tetragonal Ba₃RhO₅ (P4/mmm, tetragonal) by r²SCAN => energy of formation -2.3 eV/atom
Th2Pd2Sn (Cmmm) by r²SCAN => volume 24 Å³/atom
tetragonal NaMnO₂ (I-42d, tetragonal) by r2SCAN+U => largest atomic moment 3.15 μB, magnetisation 0.00 T, lead of parallel spins over the best other order -43.6 meV per magnetic atom; vs lab value: NaMnO2 (C2/m): ordered moment = 2.92 μB (for Mn)
Ti2Pd2Pb (P4/mbm) by r²SCAN => energy of formation -0.4 eV/atom